We ran DFT (PBEsol) on NaCl-type MgTe (uniaxially strained by +1% along [001], zero transverse strain) and found that its calculated lowest direct band-gap energy E_dir is 2.146 eV. As measured, unstrained MgTe (F-43m) has a band gap of 3.6 eV.

When Ag2 Ge1 Se2 Te2 Zn1 (C2) is calculated with DFT (r2SCAN), the density is 5.778 g cm⁻³, the mean nearest-neighbour (NN) spacing is 2.531 Å, the length of lattice vector a is 13.98 Å, the b is 5.896 Å, the c-axis length is 5.865 Å and the β (conventional cell) is 114.3 °.

When Cu3 Nb1 (Pm-3m) is calculated with DFT (r2SCAN), the density of states N(E) averaged over approximately E_F ± 0.2 eV is 0.933 states/eV per atom, the mean carrier speed at the Fermi energy is 2.952 10⁵ m/s and the near-E_F spin polarization is -24.69 %.

We ran SevenNet-0+D3(BJ) (machine-learned potential) on Cd1 N3 V1 Zn1 (Cm) and found that its lowest zone-center optical phonon frequency (negative if imaginary) is 43.57 cm-1.

We ran DFT (PBEsol) on Mn5CoSn6 (Immm) and found that its density of states N(E) averaged over approximately E_F ± 0.4 eV is 0.628 states/eV per atom, its near-E_F spin polarization is -34.19 % and its largest atomic spin magnetic moment is 2.291 μB.

We ran vdW-DF2 on Co1 Ir1 Pt2 Sc4 (R-3m) and found that its density of states N(E) averaged over approximately E_F ± 0.2 eV is 0.615 states/eV per atom, its near-E_F spin polarization is -9.36 % and its largest atomic spin magnetic moment is 0.739 μB.

We ran DFT (r2SCAN) on Al1 As1 In4 Sb4 (R3m) and found that its mean atomic volume is 32.7 Å3/atom.

When TaCo3B2 (P6/mmm) is calculated with DFT (r2SCAN), the heat of formation is -0.34 eV per atom.

We ran SCAN on Ge1 Ni3 Ru3 Si5 (P4mm) (remark: doubtful: it includes the strain energy of another functional's geometry) and found that its heat of formation is -0.43 eV per atom.

When NbMo6Cr (Cmmm) is calculated with DFT (PBEsol), the lowest zone-center optical phonon frequency (negative if imaginary) is 156.1 cm-1.

We ran DFT-LDA on Al3 Co5 (Cmmm) and found that its density of states N(E) averaged over approximately E_F ± 0.2 eV is 1.152 states/eV per atom, its near-E_F spin polarization is -51.08 % and its largest atomic spin magnetic moment is 1.574 μB.

We ran GAM on S1 Sn1 (Pmn2_1) (remark: doubtful: it includes the strain energy of another functional's geometry) and found that its heat of formation is -0.25 eV per atom. When S1 Sn1 (Pnma) is measured, the formation enthalpy is -100 kJ/mol (298 K).

We ran DFT (PBEsol) on LaSc3O6 (Imm2) and found that its reciprocal of the direction-averaged inverse hole effective mass is 1.058 m0.

We ran PET-OMAD-S (machine-learned potential) on Ag1 Nb2 (Fmmm) and found that its lowest zone-center optical phonon frequency (negative if imaginary) is 59.07 cm-1.

When S5 Se3 Ta2 Ti2 (P3m1) (pressurized to 3 GPa) is calculated with SG4, the density of states N(E) averaged over approximately E_F ± 0.4 eV is 0.392 states/eV per atom.

When Mo2 S6 Ti1 (P-31m) is calculated with DFT-LDA, the density of states N(E) averaged over approximately E_F ± 0.2 eV is 0.512 states/eV per atom.